We ran PBEsol on HSE06 bands + spin-orbit coupling on ScAl₂N₃ (space group I4̄m2, no. 119) (uniaxially strained by -1.5% along [110]) and found that its orientation-averaged electron mobility at 300 K is 441.3 cm²/(V s), its electron mobility parallel to the applied stress at 300 K is 453.4 cm²/(V s), its average electron mobility perpendicular to the stress at 300 K is 435.2 cm²/(V s), its μh (300 K, directional average) is 30.13 cm²/(V s), its hole mobility parallel to the applied stress at 300 K is 24.66 cm²/(V s) and its average μh normal to the stress axis at 300 K is 32.87 cm²/(V s). When ZnSe (F-43m) is measured, the electron mobility is 530 cm²/(V s) (300 K, undoped) and the hole mobility is 28 cm²/(V s) (300 K, undoped). We ran PBEsol on HSE06 bands + spin-orbit coupling on ZnSe and found that its orientation-averaged electron mobility at 300 K is 793.5 cm²/(V s), its electron mobility μn (avg. in strained plane, T = 300 K) is 793.5 cm²/(V s), its electron drift mobility at 300 K, perpendicular to the strain plane is 793.5 cm²/(V s), its μh (300 K, directional average) is 77.73 cm²/(V s), its average hole mobility in the strained plane at 300 K is 77.73 cm²/(V s) and its hole mobility perpendicular to the strained plane at 300 K is 77.73 cm²/(V s). We ran PBEsol on HSE06 bands + spin-orbit coupling on zinc-blende BeSe and found that its orientation-averaged electron mobility at 300 K is 563.1 cm²/(V s), its electron mobility μn (avg. in strained plane, T = 300 K) is 563.1 cm²/(V s), its electron drift mobility at 300 K, perpendicular to the strain plane is 563.1 cm²/(V s), its μh (300 K, directional average) is 279.9 cm²/(V s), its average hole mobility in the strained plane at 300 K is 279.9 cm²/(V s) and its hole mobility perpendicular to the strained plane at 300 K is 279.9 cm²/(V s). In experiments on unstrained AlSb (ZnS type, F-43m), the electron mobility is 200 cm²/(V s). In experiments on unstrained AlSb (cubic, F-43m), the hole mobility is 420 cm²/(V s) (300 K). When AlSb (space group F-43m) (+3% biaxial strain in the (110) plane) is calculated with PBEsol on HSE06 bands + spin-orbit coupling, the orientation-averaged electron mobility at 300 K is 996.0 cm²/(V s), the electron mobility μn (avg. in strained plane, T = 300 K) is 1191 cm²/(V s), the electron drift mobility at 300 K, perpendicular to the strain plane is 605.2 cm²/(V s), the μh (300 K, directional average) is 943.6 cm²/(V s), the average hole mobility in the strained plane at 300 K is 474.1 cm²/(V s) and the hole mobility perpendicular to the strained plane at 300 K is 1883 cm²/(V s). As measured, unstrained BP (F-43m) has a hole mobility of 70 cm²/(V s) (300 K). As measured, unstrained BP (zincblende, F-43m) has an electron mobility of 120 cm²/(V s) (300 K, drift mobility). We ran PBEsol on HSE06 bands + spin-orbit coupling on zinc-blende BP (applied [110]–[001] shear of +3.38%) and found that its orientation-averaged electron mobility at 300 K is 609.9 cm²/(V s) and its μh (300 K, directional average) is 3264 cm²/(V s). In the lab, ZnTe (F-43m) shows an electron mobility of 340 cm²/(V s) (298 K) and a hole mobility of 100 cm²/(V s) (zinc blende, approximate). We ran PBEsol on HSE06 bands + spin-orbit coupling on ZnTe (space group F-43m) and found that its orientation-averaged electron mobility at 300 K is 1419 cm²/(V s), its electron mobility μn (avg. in strained plane, T = 300 K) is 1419 cm²/(V s), its electron drift mobility at 300 K, perpendicular to the strain plane is 1419 cm²/(V s), its μh (300 K, directional average) is 167.5 cm²/(V s), its average hole mobility in the strained plane at 300 K is 167.5 cm²/(V s) and its hole mobility perpendicular to the strained plane at 300 K is 167.5 cm²/(V s). When ordered Ge₀.₅Si₀.₅C (space group R3m, no. 160) (under biaxial strain of +1.6% in the (0001) plane) is calculated with PBEsol on HSE06 bands + spin-orbit coupling (remark: doubtful), the orientation-averaged electron mobility at 300 K is 654.8 cm²/(V s), the electron mobility μn (avg. in strained plane, T = 300 K) is 575.7 cm²/(V s), the electron drift mobility at 300 K, perpendicular to the strain plane is 813.0 cm²/(V s), the μh (300 K, directional average) is 318.2 cm²/(V s), the average hole mobility in the strained plane at 300 K is 448.8 cm²/(V s) and the hole mobility perpendicular to the strained plane at 300 K is 56.88 cm²/(V s). When GaB2N2P (space group I-4m2) is calculated with PBEsol on HSE06 bands + spin-orbit coupling, the orientation-averaged electron mobility at 300 K is 237.6 cm²/(V s), the basal-plane component of the electron mobility tensor at 300 K is 343.1 cm²/(V s), the μe along c at 300 K is 26.60 cm²/(V s), the electron mobility μn (avg. in strained plane, T = 300 K) is 343.1 cm²/(V s), the electron drift mobility at 300 K, perpendicular to the strain plane is 26.60 cm²/(V s) and the μh (300 K, directional average) is 223.6 cm²/(V s). When NaCl-type CaTe is calculated with PBEsol on HSE06 bands + spin-orbit coupling, the orientation-averaged electron mobility at 300 K is 94.33 cm²/(V s), the electron mobility μn (avg. in strained plane, T = 300 K) is 94.33 cm²/(V s), the electron drift mobility at 300 K, perpendicular to the strain plane is 94.33 cm²/(V s), the μh (300 K, directional average) is 77.05 cm²/(V s), the average hole mobility in the strained plane at 300 K is 77.05 cm²/(V s) and the hole mobility perpendicular to the strained plane at 300 K is 77.05 cm²/(V s). In experiments on unstrained BN (cubic, F-43m), the electron mobility is 200 cm²/(V s) (300 K) and the hole mobility is 500 cm²/(V s) (300 K). When BN (space group F-43m) (+1% biaxial strain in the (111) plane) is calculated with PBEsol on HSE06 bands + spin-orbit coupling, the orientation-averaged electron mobility at 300 K is 985.1 cm²/(V s), the electron mobility μn (avg. in strained plane, T = 300 K) is 961.5 cm²/(V s), the electron drift mobility at 300 K, perpendicular to the strain plane is 1032 cm²/(V s), the μh (300 K, directional average) is 354.1 cm²/(V s), the average hole mobility in the strained plane at 300 K is 220.2 cm²/(V s) and the hole mobility perpendicular to the strained plane at 300 K is 621.8 cm²/(V s). We ran PBEsol on HSE06 bands + spin-orbit coupling on AlB₃N₄ (space group P4̄3m, no. 215) and found that its orientation-averaged electron mobility at 300 K is 751.7 cm²/(V s) and its μh (300 K, directional average) is 143.5 cm²/(V s). We ran PBEsol on HSE06 bands + spin-orbit coupling on InBPSb (space group R3m) (-1.5% biaxial strain in the (0001) plane) and found that its orientation-averaged electron mobility at 300 K is 259.3 cm²/(V s), its electron mobility μn (avg. in strained plane, T = 300 K) is 213.3 cm²/(V s), its electron drift mobility at 300 K, perpendicular to the strain plane is 351.3 cm²/(V s), its μh (300 K, directional average) is 903.1 cm²/(V s), its average hole mobility in the strained plane at 300 K is 1182 cm²/(V s) and its hole mobility perpendicular to the strained plane at 300 K is 345.3 cm²/(V s).